Computed values

Crystal	Symmetry	Case	experiment	Method	Modulus of rigidity (G) [GPa]	Tensile modulus [GPa]
TaReO2(PO4)2	P-1, no. 2	-	-	r²SCAN	61	148
KZn4Sb3	P4/mmm, no. 123	-	-	r²SCAN	9	24
manganese nickel nitride antiperovskite	-	-	-	r²SCAN	85	212
vanadium(III) nitride (VN)	I41md, no. 109	-	VN (Fm-3m): shear modulus 159 GPa (isotropic average); VN (NaCl type, Fm-3m): Young's modulus 357 GPa	r²SCAN	290.3	685
LiC2	P6/mmm, no. 191	-	-	GGA-PBE	115	290
hexagonal lanthanum oxysulphide	-	-	-	GGA-PBE	49.2	126
SrIr2PtIn4	P4/mmm, no. 123	-	-	r²SCAN	31	84
YbIn2S4	Cccm, no. 66	-	-	r²SCAN	20	52
YBeC	P63/mmc, no. 194	-	-	r²SCAN	133	305
Zr2CuHg	Fm-3m, no. 225	-	-	r²SCAN	30	83
CsGaTe2	C2/c, no. 15	-	-	r²SCAN+rVV10	6	17
barium hexafluoroplumbate(IV) (BaPbF6)	R-3, no. 148	-	-	r²SCAN	24	60
NaBe2(BO3)Cl2	R32, no. 155	-	-	r²SCAN+rVV10	35	88
KAgO2	Cmcm, no. 63	-	-	r²SCAN+rVV10	17	44
YFe2B2	I4/mmm, no. 139	-	-	r²SCAN	87	217
RuPtBe2	Fm-3m, no. 225	-	-	r²SCAN	115	298
ThSn	Cmcm	no spin	-	r²SCAN	32	85
NbCoB	Pnma, no. 62	-	-	r²SCAN	160	401
Tm6AuBi2	P-62m, no. 189	-	-	r²SCAN	33	84
CaAl2Si2-type BaMg2As2	-	-	-	r²SCAN+rVV10	37	90
Na2HgS2	C2/m	-	-	r²SCAN	8.5	22
molybdenum mononitride (MoN)	P-6m2, no. 187	spin-restricted	MoN (P63mc): shear modulus 190 GPa (ultrasonic sound velocities)	r²SCAN	197	501
VPd2	Immm, no. 71	spin-restricted	-	r²SCAN	81	215
BaC6	P63/mmc, no. 194	-	-	r²SCAN	93	230
Mg3Pt	P63/mmc	-	-	r²SCAN	25	68
TmNi2Si2	I4/mmm	-	-	GGA-PBE	69	179
SrMn2Sb2	P-3m1, no. 164	-	-	r²SCAN	27	67
Th3Sn2C	P4/mbm	no spin	-	r²SCAN	41	107
ilmenite-type NaMgCl3	-	-	-	r²SCAN	15	39
VPtSi	Pnma, no. 62	-	-	r²SCAN	101.7	257
rubidium niobate (RbNbO3)	R3m, no. 160	-	-	r²SCAN+rVV10	33	91
MoIrSi	Pnma, no. 62	-	-	r²SCAN	136	351